Crystal; Space group; System; Method; Remark; Result; expt.
orthorhombic HfNiGe2; Pmn21; -; GGA-PBE; -; density of states N(E) averaged over approximately EF ± 0.2 eV 0.383 states/eV per atom; -
tetragonal copper(I) orthovanadate (Cu3VO4); I-42m; +3% [100] uniaxial strain; WC; doubtful: the gap is so narrow that the bands may be crossed or inverted; calculated electronic band gap 0.02 eV; Cu3VO4 (I-42m): optical gap 1.17 eV (roughly, at an unstated temperature, by diffuse reflectance, on a powder)
tetragonal Ba3MnO5; I4/mcm; -; PBE+U; -; formation enthalpy -2.66 eV atom⁻¹; -
HfVN2; P4/mmm; -; SevenNet-l3i5 (machine-learned potential); -; "Hill shear modulus 84.11 GPa; E_VRH 229.8 GPa; elastic modulus C11 412.1 GPa; elastic modulus C12 249.8 GPa; elastic modulus C13 180.0 GPa; elastic modulus C33 528.7 GPa"; -
Ge4SSe7; C2; +0.5% biaxial strain in the (010) plane; PBE+D3(BJ); -; me* 1.50 m₀; -
tetragonal Ba2TaSnO6; P4/mmm; +3.6% equibiaxial strain in (001), other strain components zero; GGA-PBEsol; -; "average distance from each atom to its closest neighbor 2.255 Å; d_min(Ta–first shell) 1.945 Å; longest Ta bond length in the first coordination shell 2.149 Å"; -
rhombohedral Si3Ge7; R3m; -; PET-OMAD-S (machine-learned potential); -; formation enthalpy 0.01 eV atom⁻¹; -
rhombohedral InAl4P5; R3m; uniaxially strained by -3% along [0001], zero transverse strain; GFN1-xTB (tight binding); -; "energy relative to the unstrained structure 8.660 meV per atom; longitudinal stress in uniaxial tension (+) or compression (−) -4.200 GPa"; -